Simulation summary

LDA predicts that ordered CrTa₀.₅Nb₀.₅F₆ (space group I4/mmm) (remark: doubtful: it includes the strain energy of another functional's geometry) has a formation energy of -2.82 eV/atom.

MS1 gives ZrSnPtSe₆ (space group Cm) (remark: doubtful: it includes the strain energy of another functional's geometry) a formation energy of -0.69 eV/atom.

HSE gives Cs₂KMoBr₄Cl₂ (space group I4/mmm) a formation energy of -1.62 eV/atom.

GGA-PBEsol predicts that Li2PtF6 (space group P42/mnm) has a formation energy of -2.14 eV/atom.

GGA-PBEsol predicts that ordered LiAl₀.₅Ga₀.₅TeSe (space group P1) has a formation energy of -0.78 eV/atom.

optB86b-vdW gives Mg₃Ge₂ (space group P4₃2₁2) (remark: doubtful: it includes the strain energy of another functional's geometry) a formation energy of -0.16 eV/atom.

PBEsol+D3 gives Hg4ZnSe2Te3 (space group Imm2) (remark: doubtful: it includes the strain energy of another functional's geometry) a formation energy of -0.15 eV/atom.

SOGGA gives Ga6AsP4Sb (space group P1) (remark: doubtful: it includes the strain energy of another functional's geometry) a formation energy of -0.16 eV/atom.

PET-OMat-S (machine-learned potential) predicts that Ba₄ZnAg₂Al (space group Pmm2) has a formation energy of -0.20 eV/atom.

When OsAl (Pm-3m) is measured, the formation enthalpy is -77 kJ/mol (powder, direct synthesis calorimetry). r2SCAN+rVV10 predicts that CsCl-type OsAl (remark: doubtful: it includes the strain energy of another functional's geometry) has a formation energy of -0.47 eV/atom.

r²SCAN gives YScAu₂Ga₂ (space group P3̄m1) a formation energy of -0.87 eV/atom.

PET-OMat-S (machine-learned potential) predicts that Fe₂PdMn₆ (space group C2/m) (remark: not the ground state) has a formation energy of 0.04 eV/atom.

SCAN+rVV10 gives MgGaAlSe₂STe (space group P1) a formation energy of -0.94 eV/atom.

HSE gives TiV₂N (space group P4/nmm) (remark: doubtful: it includes the strain energy of another functional's geometry) a formation energy of -0.98 eV/atom.

r²SCAN predicts that InAl3P2Sb2 (space group R3m) has a formation energy of -0.38 eV/atom.

HSE gives Ca3Sn5GeP6 (space group Cm) (remark: doubtful: it includes the strain energy of another functional's geometry) a formation energy of -0.50 eV/atom.

GGA-PBEsol predicts that GeSi₅ (space group P2/c) has a formation energy of 0.01 eV/atom.

rMS-RPBEl gives La4PtSeTeS (space group Imma) (remark: doubtful: it includes the strain energy of another functional's geometry) a formation energy of -1.62 eV/atom.

LDA predicts that TaNbAgS₄ (space group P3m1) (remark: doubtful: it includes the strain energy of another functional's geometry) has a formation energy of -1.06 eV/atom.

As measured, SnO2 (P42/mnm) has a formation enthalpy of -577.6 kJ/mol (298 K). r²SCAN gives tin(IV) oxide (SnO₂) (space group P6₃/mmc) a formation energy of -1.35 eV/atom.

HSE gives PbAl₂ZrO₆ (space group P3̄m1) a formation energy of -2.57 eV/atom.

HSE gives Ca2Mg3Ga (space group R-3m) a formation energy of -0.20 eV/atom.

PET-OMat-S (machine-learned potential) gives SrZnSn₂ (space group P2₁/m) a formation energy of -0.43 eV/atom.

r2SCAN+SOC predicts that Ba₈CuGa₂ (space group C2/m) has a formation energy of -0.15 eV/atom.

r2SCAN+D3(BJ)-ATM+SOC gives Ta₅W₃ (space group Im3̄m) a formation energy of -0.06 eV/atom.

GGA-PBEsol gives Hf₃CoGe₂ (space group Pnma) a formation energy of -0.68 eV/atom.

r²SCAN gives BaMnPtO₆ (space group P312) a formation energy of -1.61 eV/atom.

HSE gives Zr₃Ti₂TaN₆ (space group C2/m) (remark: doubtful: it includes the strain energy of another functional's geometry) a formation energy of -1.67 eV/atom.

LDA predicts that Pt₃S₂Se₂Te₂ (space group Cm) (remark: doubtful: it includes the strain energy of another functional's geometry) has a formation energy of -0.36 eV/atom.

GGA-PBEsol predicts that La2AgAs2O (space group C2/m) has a formation energy of -1.71 eV/atom.

TM gives Hf₃Ni₂Si₂Ge₂ (space group Cm) (remark: doubtful: it includes the strain energy of another functional's geometry) a formation energy of -0.78 eV/atom.

GAM gives TaNb₄Ga₃ (space group I4/mcm) (remark: doubtful: it includes the strain energy of another functional's geometry) a formation energy of -0.45 eV/atom.